Simulation summary

[HSE06] tetragonal NbMoGa6 in P4/mmm: volume per atom = 15.4 A^3/atom
[PBEsol] CdCuZn2O4 in P2/m, at 12 GPa: volume per atom = 10.0 A^3/atom
[HSE06+D3] CO2 in Pnma, at 2 GPa: volume per atom = 12.9 A^3/atom; vs experiment: CO2 (Pa-3) at ambient pressure: volume 14.82 Å³/atom (150 K, diffraction)
[PBEsol] NbWRu2Ni4Si10 in C2, at 3 GPa: volume per atom = 14.0 A^3/atom
[PET-OMAD-S+D3(BJ) (machine-learned potential)] orthorhombic B7N3P3As in Imm2, +0.8% uniaxial strain along [001]: volume per atom = 9.1 A^3/atom
[HSE06] monoclinic ScAg3As2O8 in C2/m, +1.6% biaxial strain in the (100) plane: volume per atom = 13.8 A^3/atom
[rev-vdW-DF2] trigonal WHfS2Te2 in P-3m1: volume per atom = 22.2 A^3/atom
[SevenNet-0 (machine-learned potential)] rhombohedral Co2NiMoO6 in R3: volume per atom = 10.8 A^3/atom